{"compound": "UCoAs2", "space_group": "P4/nmm", "method": "DFT-LDA", "remark": "doubtful", "magnetic moment per atom [μ_B/atom]": 0.02, "measured": "net moment 0.45 μB/atom (roughly)"}